Simulation summary

crystal	case	theory	remark	result	lab value
cubic Pb2CoTeO6	+3% biaxial strain in the (001) plane	PET-OMat-S (machine-learned potential)	not the ground state	V/N 14 Å³ per atom	unstrained Pb2CoTeO6 (Fm-3m): volume 12.82 Å³/atom (diffraction)
anatase-type zirconium oxide	-	r2SCAN	-	calculated band-gap energy 4.5 eV	ZrO2 (P21/c): band gap 5.5 eV